Calculated properties

r²SCAN+rVV10 run on silver tetrathiophosphate (Ag3PS4) [Pmn2_1], +3.6% biaxial strain in the (001) plane finished: calculated minimum direct band gap = 1.426 eV [lab value: unstrained Ag3PS4 (Pmn21): band gap = 2.43 eV (powder, diffuse reflectance)]
PBEsol+U run on Cd3 Mg1 O6 Zn2 [Cm], -0.8% biaxial strain in the (001) plane finished: calculated minimum direct band gap = 0.408 eV
PET-OMat-S (machine-learned potential) run on Cu1 Mn1 Te2 [P-3m1] finished: C44 = 11.52 GPa, Poisson's ratio (Hill) = 0.402, speed of sound (longitudinal, polycrystalline) = 3.203 km s⁻¹, transverse acoustic velocity v_T in polycrystalline form = 1.296 km s⁻¹, Debye temperature from elastic wave velocities = 156.2 K
DFT-LDA run on O4 Pb1 Ti1 [Cmmm], -1.2% biaxial strain in the (001) plane finished: volume = 11.7 A^3/atom